C14H4S12 (P21): calculated and measured properties

Volume
- calculated, PET-MAD-S 1.6+D3(BJ) (machine-learned potential): 15.66 Å³/atom
- calculated, HSE06+D3: 16.75 Å³/atom
- calculated, rVV10: 15.74 Å³/atom
- calculated, r2SCAN+D4: 15.99 Å³/atom
- calculated, r2SCAN+D3(BJ): 15.82 Å³/atom
- lab: 16.21 Å³/atom (210 K, diffraction)